Calculated properties

According to optB86b-vdW, the W-Ru compound WRu3 (I4/mmm, #139) has an average volume per atom of 14 Å³ per atom.

At the r2SCAN level, the Sr-Sc-Ag compound Sr2ScAg3 (P4/mmm, #123) shows an average volume per atom of 26 Å³ per atom.

At the PBEsol level, the W-Au-Pd compound W2AuPd3 (Pmm2, #25) shows an average volume per atom of 15 Å³ per atom.

At the PET-OMat-S (machine-learned potential) level, the strontium silver antimonide SrAg4Sb2 (R-3m, #166) shows an average volume per atom of 24 Å³ per atom. Measurements on it find a volume of 23.19 Å³/atom (295 K, diffraction).

At the HSE06 level, the lanthanum scandium sulfide La3ScS4 (Pm-3m, #221) shows an average volume per atom of 24 Å³ per atom.

According to rVV10, CaMg2NAs (P4/mmm) has an average volume per atom of 18 Å³ per atom.

According to PBEsol, Cu2CdGeS2Se2 (Fmm2, #42) (-3.6% isotropic strain within the (001) plane) has an average volume per atom of 20 Å³ per atom.

At the HSE06 level, the Ti-Zn compound Ti4Zn (I4/mmm, #139) (-2.4% isotropic strain within the (100) plane) shows an average volume per atom of 16 Å³ per atom.

At the HSE06 level, Rb2HfCl4Br2 (I4/mmm) shows an average volume per atom of 33 Å³ per atom.

According to LAK, CsAsN2 (Fd-3m) has an average volume per atom of 17 Å³ per atom.

According to r2SCAN, Al5P2Sb3 (R3m, #160) has an average volume per atom of 26 Å³ per atom.

According to LDA, potassium nitrite (KNO2) (C2, #5) has an average volume per atom of 16 Å³ per atom. Experiment gives KNO2 (Cm) a volume of 18.41 Å³/atom (diffraction).